Formula & Symmetry & Case & Method & Remark & Result & experiment \\
\hline
trigonal Al₃GaN₄ & P3m1 & under uniaxial strain of +1.5% in the [0001] direction, other dimensions fixed & DSH & - & computed E_g (direct) 5.164 eV & Al0.75Ga0.25N (alloy, wurtzite, P63mc): band gap 5.25 eV (film, 300 K, deep-UV photoluminescence) \\
tetragonal CoFe₃Sc₆Mg₂ & I4mm & - & PET-OMat-S (machine-learned potential) & - & polycrystalline shear wave velocity 2.920 km s⁻¹; Debye temperature derived from elastic moduli 369.3 K & - \\
orthorhombic Pt₂CuRu₃Zr₃Sc₃ & Imm2 & - & r²SCAN & - & DOS near E_F (about ±0.4 eV) 0.545 states/eV per atom; Hill shear modulus 50.87 GPa; polycrystalline Young's modulus (Hill) 138.0 GPa; highest Gamma-point phonon wavenumber of the calculated cell 274.2 cm-1; mixing energy relative to ScZrRuPt and ScZrRuCu in the F-43m structure -15.41 meV per atom; Poisson's ratio (Voigt–Reuss–Hill average) 0.357 & - \\
rhombohedral lanthanum orthoferrite & - & - & r²SCAN & - & formation enthalpy -2.72 eV per atom & LaFeO3 (Pnma): formation enthalpy -1351 kJ/mol (compiled experimental thermochemistry) \\
CoSi2Al6 & P-62m & - & SevenNet-0 (machine-learned potential) & without LO-TO splitting & top zone-centre optical mode 304 cm-1 & - \\
tetragonal AgTi₂ & I4/mmm & under uniaxial strain of -2% in the [100] direction & HSE & - & DOS near E_F (about ±0.2 eV) 0.426 states/eV per atom; Fermi-surface average of v_F 4.948 10⁵ m/s; strain energy E_s 3.004 meV per atom; applied uniaxial stress (σ > 0 for tension) -2.986 GPa & - \\
Cd5ZnSTe5 & P3m1 & - & r²SCAN & without LO-TO splitting & top zone-centre optical mode 273 cm-1 & - \\
orthorhombic Zn₃BeSeTe₃ & Pmm2 & - & GGA-PBEsol & - & Debye temperature derived from elastic moduli 256.1 K & - \\
rhombohedral AlCdPSe & R3m & cell parameters taken from ZnAlPSe & r²SCAN & without LO-TO splitting & top zone-centre optical mode 469 cm-1 & - \\
tetragonal Ga₂NiFe₅ & I4/mmm & (100) in-plane biaxial strain of -1% & r²SCAN & - & net spin moment 1.57 μB/atom & - \\
Mg3Zn2Se2Te3 & R3m & - & PBE0 & - & computed E_g (direct) 2.500 eV & - \\
monoclinic Mg₃NCl₂I & Pm & - & MACE-MPA-0 (machine-learned potential) & - & cell volume per atom 23.8 A^3/atom & - \\
tetragonal ScYOSe₂ & P4/nmm & - & r²SCAN & without LO-TO splitting & top zone-centre optical mode 532 cm-1 & - \\
wurtzite boron arsenide & - & - & HSE & doubtful: it includes the strain energy of another functional's geometry & formation enthalpy -0.11 eV per atom & - \\
tetragonal SnPb₃SeTe₃ & P4/mmm & - & DFT-LDA & without LO-TO splitting & top zone-centre optical mode 121 cm-1 & - \\
monoclinic As₂OSe₂ & P2₁ & - & rVV10 & - & cell volume per atom 22.5 A^3/atom & - \\